Simulation summary

compound, symmetry, case, lab value, theory, remark, result
CaC2N2Se2, #15, +1.2% axial strain in the [010] direction, -, r2SCAN0, -, calculated minimum vertical band gap 5.160 eV
MoLuO4Br, #2, +1.6% axial strain in the [001] direction, -, DD-RSH-CAM+SOC, -, calculated minimum vertical band gap 4.659 eV
HgZn2CdSeTe3, #8, "+2% (001) biaxial strain, out-of-plane dimension fixed", -, sX-LDA, -, calculated minimum vertical band gap 0.819 eV
Th3P4-type titanium(IV) nitride, #220, -, -, r2SCAN, -, calculated minimum vertical band gap 0.525 eV
SrSiO3, Pm-3m, -1.5% uniaxial strain along [110], -, LC-ωPBE, -, calculated minimum vertical band gap 11.33 eV
AcF2I, #164, "-2.4% strain along [1-100], no Poisson relaxation", -, LDA, -, calculated minimum vertical band gap 4.064 eV
MgAl2O4, Cmcm, -, -, r2SCANh, -, calculated minimum vertical band gap 7.095 eV
Al2InScN4, #115, pressure: 10 GPa, -, HSE06, -, calculated minimum vertical band gap 3.490 eV
silicon carbide (SiC), #24, +1% equibiaxial strain in (001), "unstrained SiC (3C, F-43m): smallest direct gap = 6.0 eV (298 K)", HSE06, -, calculated minimum vertical band gap 0.165 eV
cadmium cyanamide (CdCN2), #166, -1.5% axial strain in the [11-20] direction, -, HSE06, -, calculated minimum vertical band gap 3.702 eV
ScSb3Se6, #160, -, -, mBEEF, -, calculated minimum vertical band gap 0.624 eV
emplectite (BiCuS2), -, -2.4% axial strain in the [001] direction, unstrained BiCuS2 (Pnma): band gap = 1.65 eV, sX-LDA, -, calculated minimum vertical band gap 1.397 eV
Zn5Cd3S6Se2, #156, -, -, HLE17, -, calculated minimum vertical band gap 1.798 eV
YSeO3F, #11, +1.5% axial strain in the [100] direction, -, evGW0@PBEsol, -, calculated minimum vertical band gap 6.844 eV
silver aluminum sulfide (AgAlS2), #84, same cell size and shape as AgAlSe2, "unstrained AgAlS2 (I-42d): band gap = 3.13 eV (single crystal, room-temperature gap)", r2SCAN0, -, calculated minimum vertical band gap 5.027 eV
ordered Cd0.5Hg0.5Se, #8, "+1.5% (001) biaxial strain, out-of-plane dimension fixed", -, B3PW91, -, calculated minimum vertical band gap 0.812 eV
alpha-molybdenum ditelluride, -, +1.5% axial strain in the [1-100] direction, unstrained MoTe2 (P63/mmc): smallest direct gap = 1.06 eV (spectroscopic ellipsometry), rev-vdW-DF2, -, calculated minimum vertical band gap 0.955 eV
ordered Mg0.5Cd0.5S, #156, -1% axial strain in the [1-100] direction, -, RS-DDH, -, calculated minimum vertical band gap 3.334 eV
Ca4LiB3N6, #229, -, -, SOGGA11-X, -, calculated minimum vertical band gap 6.098 eV
CsSrF3, R3c, on the lattice of CsBaF3, -, DD-r2SCANH+SOC, -, calculated minimum vertical band gap 11.26 eV
ZrGe2C3, #44, same cell size and shape as ZrSi2C3, -, TASK, -, calculated minimum vertical band gap 1.083 eV
YAgS2, P3m1, -, -, HSE06, -, calculated minimum vertical band gap 3.290 eV
Föppl-structure lithium peroxide, -, -, "optical gap = 3.0 eV (powder, 295 K, UV/Vis diffuse reflectance)", HISS, -, calculated minimum vertical band gap 5.636 eV
RuHfI6, #162, "+1.5% (0001) biaxial strain, out-of-plane dimension fixed", -, LDA+SOC, -, calculated minimum vertical band gap 1.042 eV
Tl2FBr, #166, -, -, HSE06, -, calculated minimum vertical band gap 2.920 eV
n = 2 Ruddlesden–Popper Ti2Sr3O7, -, -, -, RS-DDH, -, calculated minimum vertical band gap 4.138 eV
AuBC4N4, #215, same cell size and shape as CuBC4N4, -, HSE06, -, calculated minimum vertical band gap 5.331 eV
boron trichloride (BCl3), #176, pressure: 3 GPa, -, DD-r2SCANH, -, calculated minimum vertical band gap 8.081 eV
AlIn4AsSb4, #160, -, -, r2SCANh+SOC, doubtful: the gap is so narrow that the bands may be crossed or inverted, calculated minimum vertical band gap 0.120 eV
LiNbO3-type magnesium metasilicate, -, -, "MgSiO3 (enstatite, Pbca): band gap = 8.8 eV (300 K, normal-incidence specular reflectance)", HSE06, -, calculated minimum vertical band gap 7.663 eV
NaAg4Cl5, I4/mmm, -0.75% uniaxial strain along [001], -, HISS+SOC, -, calculated minimum vertical band gap 4.635 eV; E(ε) − E(0) 0.148 meV per atom; stress along the uniaxial loading direction (positive for tension) -0.294 GPa
HgCdSeTe, #6, "+1.6% strain along [001], no Poisson relaxation", -, sX-LDA, -, calculated minimum vertical band gap 0.263 eV